Relaxed structures from a DFT study of interstitial Fe in MgF2 (P42/mnm)

They can include metastable forms and reference structures, such as a clean host or a free molecule. Learned potentials proposed many of the starting structures, and made any amorphous part.

A periodic cell (F52FeMg26, charge +3, atomic moments summing to 4.9 μB), relaxed in r2SCAN with forces of up to 0.10 eV/Å left:
79
Lattice="9.2388 0 -3.0447 0 4.6194 -9.1341 4.6194 9.2388 0" pbc="T T T"
F 10.486 13.096 -10.788
F 10.231 8.49 -10.669
Mg 11.535 11.277 -10.692
Mg 6.946 7.201 -10.608
F 8.25 9.988 -10.631
F 7.995 5.383 -10.511
Mg 9.43 4.62 -9.236
F 10.572 6.172 -9.184
F 12.476 12.393 -9.184
Fe 2.313 4.62 -9.126
Mg 6.518 4.578 -9.067
F 1.342 6.233 -9.116
F 5.937 6.336 -9.127
F 3.286 7.812 -9.144
F 7.982 7.804 -9.087
Mg 4.622 9.24 -9.127
Mg 9.292 9.23 -9.087
F 5.958 10.668 -9.11
F 10.579 10.703 -9.111
F 7.903 12.245 -9.138
F 8.079 5.374 -7.824
F 1.2 3.817 -7.714
F 3.411 5.412 -7.712
F 5.685 3.73 -7.601
Mg 6.972 7.099 -7.553
F 10.289 8.426 -7.559
F 5.652 8.489 -7.573
F 3.658 9.975 -7.551
F 12.927 10.04 -7.551
Mg 2.354 7.157 -7.549
F 8.326 10.004 -7.544
Mg 6.953 11.317 -7.538
Mg 11.553 11.368 -7.536
F 7.898 3.171 -6.166
Mg 4.587 4.618 -6.174
Mg 9.172 4.647 -6.161
F 5.94 6.107 -6.174
F 10.495 6.114 -6.152
F 3.27 3.127 -6.13
F 7.986 7.747 -6.013
F 3.346 7.78 -6.035
Mg 4.673 9.209 -6.008
Mg 9.31 9.213 -6.004
F 5.927 10.709 -6.029
F 10.584 10.688 -6
Mg 2.312 2.311 -4.56
Mg 6.928 2.491 -4.629
F 0.96 3.802 -4.607
F 5.554 3.819 -4.615
F 10.155 3.855 -4.621
F 8.193 5.433 -4.606
F 3.613 5.469 -4.637
Mg 11.51 6.761 -4.612
Mg 6.894 6.902 -4.573
F 12.796 10.129 -4.564
Mg 2.349 6.957 -4.547
F 5.63 8.391 -4.484
F 8.283 10.057 -4.512
F 10.403 8.485 -4.341
F 3.316 3.151 -3.091
F 7.903 3.155 -3.054
Mg 9.19 4.628 -3.079
Mg 4.57 4.651 -3.113
F 5.897 6.079 -3.085
F 10.499 6.055 -3.079
Mg 11.963 9.281 -3.098
F 1.353 1.494 -2.99
F 6.005 1.466 -2.982
F 12.544 7.524 -3.037
F 7.912 7.686 -2.982
F 3.303 7.753 -2.945
Mg 4.657 9.242 -2.947
Mg 9.052 9.24 -2.929
Mg 2.291 2.542 -1.581
F 5.585 3.886 -1.569
Mg 6.89 6.703 -1.571
F 3.591 5.372 -1.547
F 3.424 0.804 -1.407
F 5.833 8.448 -1.408

A periodic cell (F52FeMg26, charge +3, atomic moments summing to 4.9 μB), relaxed in r2SCAN with forces of up to 0.12 eV/Å left:
79
Lattice="9.2388 0 -3.0447 0 4.6194 -9.1341 4.6194 9.2388 0" pbc="T T T"
F 8.453 5.621 -10.667
Mg 6.978 6.889 -10.676
F 8.435 10.192 -10.664
F 10.091 12.855 -10.705
F 10.145 8.273 -10.574
Mg 11.567 11.559 -10.635
Mg 4.598 4.536 -9.19
Mg 9.292 4.677 -9.182
F 6.117 5.828 -9.152
Mg 4.617 9.193 -9.161
F 6.053 10.534 -9.211
F 7.798 3.368 -9.106
Mg 0.087 4.615 -9.135
F 1.49 5.965 -9.13
F 7.808 7.848 -9.086
F 3.185 7.868 -9.142
Mg 9.233 9.259 -9.108
F 10.737 10.578 -9.086
F 7.78 12.452 -9.145
F 3.803 5.536 -7.658
Mg 6.756 6.904 -7.706
Mg 6.788 11.5 -7.711
Mg 2.337 6.918 -7.634
F 10.133 8.129 -7.558
F 5.456 8.285 -7.635
F 3.778 10.219 -7.637
F 13.102 10.21 -7.627
F 8.389 10.266 -7.617
Mg 11.714 11.534 -7.647
F 5.518 12.929 -7.598
F 5.39 3.413 -7.458
F 8.542 5.839 -7.403
F 3.181 3.192 -6.096
F 7.821 3.299 -6.082
Mg 9.339 4.425 -6.074
Mg 4.604 4.691 -6.128
F 6.097 5.921 -6.118
F 10.755 5.985 -6.102
Fe 9.314 7.303 -6.085
F 3.251 7.868 -6.143
F 7.601 7.955 -6.102
Mg 4.628 9.263 -6.129
F 10.951 10.511 -6.1
F 6.077 10.586 -6.113
Mg 9.206 11.099 -6.105
F 1.551 5.959 -6.039
F 8.544 5.853 -4.822
F 5.406 3.401 -4.746
F 0.851 3.689 -4.618
Mg 2.583 6.907 -4.641
F 10.144 8.131 -4.623
F 5.415 8.245 -4.58
F 8.399 10.264 -4.583
F 8.467 0.922 -4.545
Mg 2.182 2.258 -4.53
Mg 7.105 2.263 -4.533
F 10.133 3.676 -4.518
F 3.877 5.499 -4.539
Mg 6.747 6.892 -4.522
Mg 11.841 6.902 -4.466
F 6.118 1.319 -3.096
F 3.135 3.236 -3.082
F 7.824 3.334 -3.071
Mg 4.686 4.441 -3.05
F 6.138 5.803 -3.074
F 10.755 5.981 -3.085
F 7.793 7.843 -3.143
Mg 9.236 9.243 -3.072
F 1.421 1.355 -3.008
Mg 9.361 4.6 -2.959
F 3.213 7.84 -3.039
F 12.49 7.908 -2.983
Mg 4.645 9.22 -3.034
F 3.766 0.913 -1.554
F 3.823 5.468 -1.592
Mg 6.964 6.881 -1.56
F 5.505 8.214 -1.551
Mg 2.355 2.273 -1.505
F 5.502 3.543 -1.514

A periodic cell (F52FeMg26, charge +2, atomic moments summing to 3.9 μB), relaxed in r2SCAN with forces of up to 0.13 eV/Å left:
79
Lattice="9.2388 0 -3.0447 0 4.6194 -9.1341 4.6194 9.2388 0" pbc="T T T"
F 8.322 5.448 -10.666
F 10.174 8.358 -10.695
F 8.276 10.063 -10.675
Mg 11.546 11.489 -10.685
Mg 6.924 6.902 -10.646
F 10.216 12.932 -10.594
F 7.949 7.737 -9.173
F 3.289 7.815 -9.188
Mg 4.618 9.247 -9.18
Mg 9.245 9.202 -9.173
F 10.618 10.577 -9.195
F 5.962 10.673 -9.153
Mg 4.616 4.59 -9.098
Mg 9.062 4.605 -9.121
F 6.025 6.028 -9.056
F 1.405 6.053 -9.12
F 10.632 6.054 -9.11
F 12.538 12.305 -9.119
F 7.89 12.36 -9.075
Mg 4.716 13.824 -9.11
F 5.686 3.621 -7.71
Mg 2.336 7.062 -7.69
F 5.603 8.43 -7.657
Mg 11.56 11.312 -7.692
F 3.572 5.465 -7.604
Mg 6.977 7.083 -7.646
F 10.228 8.389 -7.626
F 8.31 9.991 -7.621
F 12.95 10.016 -7.589
F 3.666 10.063 -7.626
Mg 6.95 11.354 -7.636
F 8.208 5.409 -7.526
Mg 11.612 7.068 -7.544
F 1.178 3.837 -7.415
F 3.324 2.908 -6.077
F 7.871 3.148 -6.129
Fe 6.354 4.509 -6.083
Mg 2.724 4.649 -6.102
Mg 9.418 4.614 -6.105
F 10.63 6.105 -6.1
F 5.947 6.335 -6.086
F 3.269 7.786 -6.103
F 7.968 7.779 -6.088
Mg 4.634 9.204 -6.109
Mg 9.304 9.208 -6.066
F 5.964 10.635 -6.082
F 10.666 10.631 -6.07
F 1.133 3.84 -4.707
F 8.173 5.392 -4.685
F 10.195 3.723 -4.583
F 3.566 5.452 -4.581
F 5.638 8.422 -4.554
Mg 2.352 2.105 -4.536
Mg 6.976 2.09 -4.465
F 5.681 3.612 -4.451
Mg 11.614 6.926 -4.537
Mg 7.007 7.061 -4.517
F 10.263 8.352 -4.543
F 8.332 9.983 -4.519
F 12.996 10.045 -4.54
F 3.256 3.146 -3.096
F 7.905 3.11 -3.051
Mg 4.628 4.596 -3.077
Mg 9.21 4.59 -3.07
F 10.587 6.032 -3.091
F 6.002 6.051 -3.115
F 6.019 1.336 -2.972
F 1.352 1.439 -3.022
F 7.953 7.748 -2.991
F 3.327 7.802 -2.996
F 12.585 7.762 -2.991
Mg 4.693 9.194 -3.008
Mg 9.299 9.164 -2.985
F 3.693 5.48 -1.569
F 3.707 0.844 -1.501
Mg 2.354 2.282 -1.53
F 5.579 3.722 -1.538
Mg 6.953 6.884 -1.518
F 5.643 8.339 -1.495

A periodic cell (F52FeMg26, charge -1, atomic moments summing to 3 μB), relaxed in r2SCAN with forces of up to 0.37 eV/Å left:
79
Lattice="9.2388 0 -3.0447 0 4.6194 -9.1341 4.6194 9.2388 0" pbc="T T T"
F 10.374 13.216 -10.82
F 8.341 5.436 -10.655
Mg 6.975 6.872 -10.653
F 10.23 8.344 -10.68
F 8.273 9.993 -10.708
Mg 11.464 11.618 -10.728
F 9.989 11.32 -9.464
Mg 4.731 4.424 -9.163
F 10.631 5.935 -9.154
F 3.252 7.804 -9.192
F 7.976 7.789 -9.199
Mg 9.266 4.537 -9.135
F 6.114 5.936 -9.101
F 1.428 5.972 -9.109
Mg 4.656 9.171 -9.128
Mg 9.439 9.344 -9.141
F 6.054 10.559 -9.14
F 12.487 12.322 -9.133
F 7.766 12.448 -9.114
Mg 4.666 13.799 -9.12
F 11.434 9.831 -8.677
F 5.702 8.24 -7.752
F 3.693 10.279 -7.809
F 3.767 5.36 -7.654
Mg 7.113 6.906 -7.673
F 8.391 5.445 -7.613
Mg 2.356 6.901 -7.6
F 10.026 8.148 -7.556
F 8.373 10.106 -7.6
Mg 6.923 11.456 -7.612
Mg 11.542 11.481 -7.58
F 5.528 12.861 -7.6
F 5.609 3.674 -7.525
F 13.252 10.441 -7.283
F 3.214 3.099 -6.075
Mg 4.614 4.464 -6.067
Mg 9.296 4.558 -6.087
F 6.117 5.935 -6.07
F 10.69 5.95 -6.091
Fe 4.467 7.308 -6.131
F 7.87 7.765 -6.055
Mg 9.258 9.168 -6.093
F 5.93 10.608 -6.105
F 10.659 10.577 -6.059
F 7.816 3.26 -6.05
Mg 4.115 9.703 -6.017
Mg 2.274 2.201 -4.553
Mg 6.998 2.268 -4.574
F 0.933 3.629 -4.555
F 5.57 3.645 -4.557
F 10.192 3.63 -4.58
F 8.403 5.469 -4.562
Mg 2.347 6.937 -4.6
Mg 11.575 6.881 -4.587
F 10.158 8.294 -4.568
F 8.317 10.082 -4.605
F 3.721 5.371 -4.524
Mg 7.059 6.867 -4.5
F 13.02 10.115 -4.536
F 5.694 8.231 -4.394
F 6.014 1.453 -3.096
F 3.262 3.123 -3.052
F 7.909 3.135 -3.052
F 10.614 6.009 -3.087
F 12.477 7.828 -3.109
Mg 9.254 9.281 -3.078
F 1.556 1.265 -2.961
Mg 4.663 4.528 -3.022
Mg 9.279 4.543 -3.047
F 6.078 5.93 -3.041
F 3.224 7.846 -2.999
F 7.962 7.764 -2.97
Mg 4.712 9.152 -2.987
F 3.768 0.844 -1.48
Mg 2.374 2.234 -1.494
F 5.571 3.639 -1.518
F 3.749 5.476 -1.539
Mg 6.977 6.84 -1.501
F 5.569 8.233 -1.479

A periodic cell (F52FeMg26, charge -1, atomic moments summing to 1 μB), relaxed in r2SCAN with forces of up to 0.24 eV/Å left:
79
Lattice="9.2388 0 -3.0447 0 4.6194 -9.1341 4.6194 9.2388 0" pbc="T T T"
F 10.383 13.216 -10.836
F 8.346 5.453 -10.658
F 10.216 8.33 -10.67
F 8.256 9.979 -10.722
Mg 11.461 11.605 -10.718
Mg 6.975 6.879 -10.65
F 9.935 11.327 -9.518
Mg 4.738 4.409 -9.18
F 3.243 7.808 -9.175
F 7.945 7.809 -9.179
Mg 9.244 4.535 -9.134
F 6.124 5.921 -9.109
F 10.608 5.916 -9.144
F 1.439 5.963 -9.105
Mg 4.653 9.17 -9.127
Mg 9.424 9.366 -9.148
F 6.065 10.541 -9.132
F 12.455 12.354 -9.13
F 7.746 12.461 -9.106
Mg 4.666 13.8 -9.116
F 11.423 9.88 -8.699
F 3.706 10.277 -7.801
F 3.796 5.372 -7.676
Mg 7.091 6.897 -7.663
F 5.631 8.186 -7.728
F 8.395 5.454 -7.604
Mg 2.358 6.89 -7.575
F 10.02 8.174 -7.566
F 8.374 10.129 -7.595
Mg 6.912 11.462 -7.604
Mg 11.572 11.48 -7.568
F 5.509 12.853 -7.594
F 5.607 3.647 -7.537
F 13.257 10.427 -7.285
F 3.199 3.128 -6.067
Mg 4.63 4.463 -6.088
Mg 9.305 4.558 -6.084
F 6.161 5.909 -6.07
F 10.706 5.945 -6.106
Fe 4.506 7.243 -6.087
F 7.868 7.779 -6.058
Mg 9.253 9.181 -6.095
F 5.94 10.592 -6.101
F 10.672 10.574 -6.055
F 7.824 3.259 -6.042
Mg 4.102 9.657 -6.014
Mg 2.268 2.2 -4.551
Mg 6.999 2.266 -4.569
F 0.916 3.62 -4.556
F 5.56 3.638 -4.566
F 10.195 3.625 -4.577
F 3.798 5.466 -4.552
F 8.425 5.473 -4.564
Mg 11.581 6.884 -4.59
Mg 2.309 6.952 -4.618
F 10.154 8.288 -4.577
F 8.325 10.096 -4.603
Mg 7.077 6.864 -4.498
F 13.026 10.116 -4.532
F 5.696 8.203 -4.368
F 6.02 1.453 -3.096
F 7.905 3.14 -3.055
F 3.25 3.155 -3.062
F 10.631 5.995 -3.092
F 12.477 7.825 -3.106
Mg 9.261 9.282 -3.084
F 1.557 1.267 -2.957
Mg 4.67 4.542 -3.033
Mg 9.285 4.538 -3.044
F 6.096 5.923 -3.041
F 3.22 7.847 -3.01
F 7.968 7.767 -2.966
Mg 4.715 9.15 -2.979
F 3.778 0.853 -1.489
Mg 2.381 2.236 -1.491
F 5.559 3.637 -1.521
F 3.757 5.481 -1.545
Mg 6.98 6.838 -1.497
F 5.563 8.224 -1.475

A periodic cell (F52FeMg26, charge -2, atomic moments summing to 2.2 μB), relaxed in r2SCAN with forces of up to 0.37 eV/Å left:
79
Lattice="9.2388 0 -3.0447 0 4.6194 -9.1341 4.6194 9.2388 0" pbc="T T T"
F 8.286 5.647 -10.657
Mg 6.87 7.005 -10.676
F 10.116 8.46 -10.686
F 8.257 10.176 -10.577
Mg 11.551 11.628 -10.639
F 10.069 12.981 -10.632
Mg 9.213 4.757 -9.189
F 10.588 6.212 -9.161
F 10.525 10.739 -9.2
F 7.777 3.346 -9.133
Mg 4.563 4.733 -9.143
F 6.017 6.069 -9.133
F 3.24 7.894 -9.135
F 7.834 7.865 -9.125
Mg 4.598 9.292 -9.101
Mg 9.217 9.262 -9.14
F 7.811 12.534 -9.099
F 1.394 6.072 -9.037
F 6.072 10.599 -9.047
F 12.705 10.212 -7.811
F 5.45 3.787 -7.654
Mg 11.398 11.604 -7.675
F 0.878 3.796 -7.613
F 3.667 5.612 -7.589
F 8.355 5.564 -7.613
Mg 6.931 6.95 -7.617
Mg 11.58 7.034 -7.618
Mg 2.286 7.07 -7.637
F 5.519 8.345 -7.608
F 10.182 8.431 -7.616
F 3.736 10.235 -7.586
F 8.326 10.191 -7.626
Mg 6.919 11.63 -7.583
F 7.734 3.185 -6.177
F 6.034 5.989 -6.168
F 6.034 10.67 -6.175
Fe 9.369 1.831 -6.1
F 3.262 3.225 -6.083
Mg 9.45 4.551 -6.149
Mg 4.576 4.676 -6.098
F 10.669 6.14 -6.071
F 7.921 7.827 -6.141
F 3.216 7.918 -6.121
Mg 9.235 9.306 -6.097
F 10.501 10.789 -6.105
Mg 4.635 9.313 -6.041
F 1.082 3.983 -4.802
F 8.169 5.204 -4.834
F 5.593 8.105 -4.804
F 5.511 3.836 -4.567
F 3.705 5.609 -4.587
Mg 7.098 6.812 -4.638
Mg 11.627 7.071 -4.553
F 10.307 8.532 -4.648
F 8.277 10.103 -4.581
Mg 2.21 2.302 -4.488
Mg 6.792 2.392 -4.523
F 8.104 1.023 -4.402
F 10.266 3.97 -4.389
F 8.694 7.04 -3.5
Mg 9.184 0.136 -3.062
F 3.314 3.3 -3.056
Mg 9.179 4.92 -3.094
F 6.073 6.087 -3.055
F 3.379 7.831 -3.084
Mg 9.088 9.118 -3.055
F 5.883 1.481 -3.005
F 7.767 3.348 -3.02
Mg 4.614 4.713 -3.035
F 10.846 6.039 -3.018
F 12.371 8.003 -2.953
Mg 5.257 8.782 -3.015
F 7.161 8.434 -2.687
Mg 2.202 2.34 -1.593
F 3.749 1.046 -1.485
F 5.54 3.821 -1.499
F 3.77 5.639 -1.507
Mg 6.906 6.941 -1.434
F 5.284 8.034 -1.214

A periodic cell (F52FeMg26, charge -2, atomic moments summing to 2.2 μB), relaxed in r2SCAN with forces of up to 0.31 eV/Å left:
79
Lattice="9.2388 0 -3.0447 0 4.6194 -9.1341 4.6194 9.2388 0" pbc="T T T"
F 8.339 5.634 -10.697
Mg 6.858 7.149 -10.684
F 10.167 8.283 -10.675
Mg 11.49 11.431 -10.674
Fe 8.738 11.476 -10.666
F 10.218 13.095 -10.651
F 6.22 9.039 -10.184
Mg 9.188 4.724 -9.173
F 1.476 6.016 -9.174
Mg 9.212 9.386 -9.206
F 12.466 12.503 -9.209
Mg 0.045 4.636 -9.13
Mg 4.683 4.791 -9.106
F 10.65 6.062 -9.126
F 6.061 6.157 -9.129
F 8.02 7.768 -9.07
F 3.25 7.865 -9.118
Mg 4.622 9.248 -9.072
F 10.826 10.601 -8.942
F 7.952 12.701 -8.917
F 5.664 10.923 -8.812
F 5.656 3.83 -7.616
F 0.968 3.869 -7.558
F 8.359 5.545 -7.581
F 3.799 5.675 -7.576
Mg 2.303 6.957 -7.619
Mg 7.024 6.997 -7.588
F 5.576 8.355 -7.57
F 10.189 8.37 -7.599
F 13.088 10.219 -7.572
Mg 11.672 11.632 -7.598
Mg 6.988 11.655 -7.623
F 3.645 10.068 -7.542
F 8.332 10.2 -7.51
F 3.24 3.312 -6.09
F 7.928 3.262 -6.087
Mg 9.363 4.623 -6.092
Mg 4.682 4.685 -6.116
F 10.741 6.043 -6.123
F 6.086 6.079 -6.095
F 3.257 7.867 -6.085
F 7.907 7.91 -6.08
Mg 4.654 9.264 -6.071
Mg 9.32 9.301 -6.102
F 6.043 10.674 -6.11
F 10.753 10.679 -6.106
F 0.826 3.702 -4.664
F 5.537 3.664 -4.662
F 8.414 5.577 -4.697
F 8.461 0.941 -4.612
Mg 7.043 2.339 -4.59
Mg 2.278 2.353 -4.637
F 3.694 5.548 -4.649
Mg 2.329 6.984 -4.604
Mg 11.689 6.995 -4.627
F 5.592 8.351 -4.598
F 10.262 8.391 -4.613
F 8.458 10.351 -4.605
F 10.141 3.678 -4.541
Mg 7.038 6.957 -4.536
F 10.928 5.905 -3.274
F 5.857 5.966 -3.302
F 7.953 8.106 -3.283
F 2.867 3.475 -3.187
Mg 4.538 4.496 -3.157
F 6.281 1.294 -3.144
F 1.502 1.39 -3.073
F 7.818 3.33 -3.089
F 3.293 7.885 -3.112
Mg 9.335 9.415 -3.097
Mg 9.243 4.785 -2.986
F 12.482 7.865 -3.017
Mg 4.747 9.231 -3.047
F 4.888 2.944 -2.064
Mg 2.4 2.375 -1.558
F 3.902 5.556 -1.586
F 3.687 0.872 -1.527
Mg 6.432 6.328 -1.476
F 5.482 8.214 -1.534

A periodic cell (F128FeMg64, charge +2, atomic moments summing to 3.9 μB), relaxed in r2SCAN:
193
Lattice="-9.2388 -9.2388 0 9.2388 -9.2388 0 0 -9.2388 12.1788" pbc="T T T"
F 1.395 -17.071 -0.001
Mg 0.008 -13.863 0.004
F -3.223 -12.471 0.005
F 1.391 -12.462 0.009
F -1.379 -10.665 0.008
F 3.237 -10.657 0.021
Mg -4.611 -9.244 0.002
Mg 0.007 -9.247 0.009
Mg 4.626 -9.242 -0.001
F -3.221 -7.831 0.024
F 1.392 -7.827 0.003
F -6.002 -6.027 0
F -1.378 -6.023 0.008
F 3.235 -6.026 0.002
Mg -4.612 -4.63 0.006
F -0.913 -17.585 1.51
Mg -2.31 -16.181 1.485
Mg 2.307 -16.162 1.52
F -3.699 -14.764 1.54
F 0.909 -14.765 1.529
F -5.536 -12.966 1.532
F -0.951 -12.982 1.54
F 3.696 -12.975 1.528
Mg -2.327 -11.561 1.51
Mg 2.299 -11.578 1.531
Mg 6.944 -11.567 1.513
Mg -6.912 -11.546 1.484
F -8.305 -10.152 1.511
F 5.544 -10.181 1.496
F -3.69 -10.136 1.532
F 0.934 -10.146 1.526
F 3.701 -8.358 1.534
F -5.533 -8.318 1.504
F -0.905 -8.333 1.525
Mg -2.276 -6.912 1.531
Mg 2.331 -6.937 1.506
F -3.675 -5.518 1.532
F 0.96 -5.508 1.535
F -0.894 -3.724 1.522
Mg 0.014 -18.488 3.008
F -3.232 -17.157 2.972
F 1.389 -17.071 3.043
Mg -4.64 -13.86 3.042
Mg -0.039 -13.889 3.032
Mg 4.626 -13.865 3.045
F 6.028 -12.463 3.045
F -1.36 -10.651 3.005
F 3.226 -10.694 3.043
F 7.868 -10.661 3.04
F -5.965 -10.611 2.99
Mg 4.627 -9.326 3.009
Mg -4.607 -9.172 3.014
Mg 0.012 -9.241 3.025
F -3.205 -7.799 3.036
F 1.37 -7.816 3.034
Mg 0.056 -4.592 3.017
F -1.39 -15.337 3.057
F 3.223 -15.264 3.05
F 1.337 -12.464 3.076
F -7.814 -12.412 3.059
F -3.257 -12.425 3.118
F 3.237 -6.062 3.089
F -1.298 -6.033 3.089
Mg -2.317 -16.383 4.471
F -3.615 -14.862 4.456
F 8.363 -12.97 4.537
Mg -6.879 -11.386 4.49
Mg -2.287 -11.378 4.52
F -3.687 -10.039 4.548
F 3.727 -8.447 4.546
Mg 2.347 -7.104 4.533
F 0.935 -19.354 4.558
F -0.896 -17.638 4.569
F 3.683 -17.566 4.561
Mg 2.3 -16.16 4.559
F 0.872 -14.764 4.567
F 5.559 -14.763 4.569
F -5.651 -12.991 4.593
F -1.09 -13.026 4.644
F 3.704 -12.968 4.574
Mg 2.313 -11.564 4.562
Mg 6.946 -11.563 4.553
F 5.574 -10.165 4.564
F 0.935 -10.132 4.56
F -0.917 -8.362 4.566
Mg -2.3 -6.938 4.559
F 1.186 -5.382 4.761
F 1.421 -21.623 6.091
F -1.345 -19.933 6.091
Mg 0.023 -18.498 6.091
Mg 4.62 -18.41 6.091
F -3.221 -17.113 6.089
F 1.372 -17.055 6.088
F 6.023 -17.044 6.09
F -5.902 -15.545 6.094
F -1.484 -15.302 6.079
F 3.204 -15.254 6.089
Fe -3.003 -13.954 6.067
Mg 0.064 -13.857 6.083
Mg 4.629 -13.868 6.089
Mg -6.528 -13.813 6.093
Mg 9.093 -13.823 6.092
F 6.065 -12.485 6.089
F 1.36 -12.433 6.089
F -3.329 -12.118 6.104
F 3.231 -10.683 6.089
F -5.988 -10.623 6.091
F -1.347 -10.636 6.092
Mg 4.638 -9.319 6.091
Mg 0.017 -9.244 6.09
F 1.38 -7.849 6.092
F -1.349 -6.063 6.09
F -8.064 -14.624 7.435
F -1.122 -13.047 7.503
F -0.879 -22.208 7.643
Mg -2.293 -20.803 7.627
F -3.667 -19.407 7.616
F 0.933 -19.348 7.623
F -5.511 -17.686 7.635
F -0.902 -17.626 7.606
F 3.68 -17.564 7.618
Mg 2.297 -16.157 7.617
Mg 6.938 -16.177 7.621
F 0.866 -14.761 7.604
F 5.56 -14.762 7.608
F -5.663 -12.987 7.595
F 3.705 -12.966 7.605
Mg 2.314 -11.564 7.616
F 0.936 -10.132 7.619
F -3.686 -10.033 7.635
F -0.916 -8.362 7.617
Mg 2.356 -20.622 7.693
Mg -2.325 -16.361 7.705
Mg -6.89 -16.344 7.653
F -3.62 -14.842 7.722
Mg -2.292 -11.379 7.666
F -3.211 -21.702 9.135
F 1.419 -21.645 9.122
F -1.373 -19.895 9.139
F 1.384 -17.065 9.134
F 6.032 -17.035 9.143
F -6.002 -15.302 9.095
F -1.391 -15.334 9.126
F 3.22 -15.261 9.127
F 7.94 -15.272 9.09
Mg -4.638 -13.859 9.133
Mg -0.044 -13.89 9.141
Mg 4.627 -13.865 9.132
F 1.329 -12.462 9.097
F -3.26 -12.417 9.071
F 3.225 -10.694 9.137
Mg 0.06 -23.074 9.158
F 3.272 -19.846 9.191
Mg -4.61 -18.564 9.171
Mg 0.008 -18.481 9.17
Mg 4.629 -18.408 9.167
F -3.232 -17.154 9.203
F -7.865 -17.062 9.15
F -1.354 -10.657 9.174
Mg 0.013 -9.243 9.156
F 0.961 -23.99 10.644
F 3.702 -22.203 10.646
F 5.549 -19.37 10.648
F -5.534 -17.597 10.647
Mg 6.964 -16.151 10.648
F -3.7 -14.762 10.641
F 0.908 -14.761 10.647
F 5.562 -14.757 10.647
F -0.953 -12.982 10.635
F 3.695 -12.976 10.65
Mg 2.297 -11.579 10.646
F -0.892 -22.203 10.654
Mg -2.292 -20.807 10.666
Mg 2.326 -20.783 10.695
F -3.694 -19.42 10.685
F 0.933 -19.385 10.667
F -0.915 -17.582 10.672
F 3.703 -17.554 10.677
F 8.334 -17.573 10.655
Mg -6.905 -16.178 10.676
Mg -2.314 -16.179 10.694
Mg 2.305 -16.16 10.659
Mg -2.329 -11.56 10.671
F 0.933 -10.149 10.655
F -1.376 -24.502 12.171
F -6.001 -19.898 12.158
F 6.018 -17.07 12.156
Mg 0.006 -13.862 12.171
Mg 4.627 -13.87 12.171
F -3.224 -12.47 12.175
F 1.391 -12.464 12.17
F -1.38 -10.665 12.172
Mg 0.007 -9.249 12.171
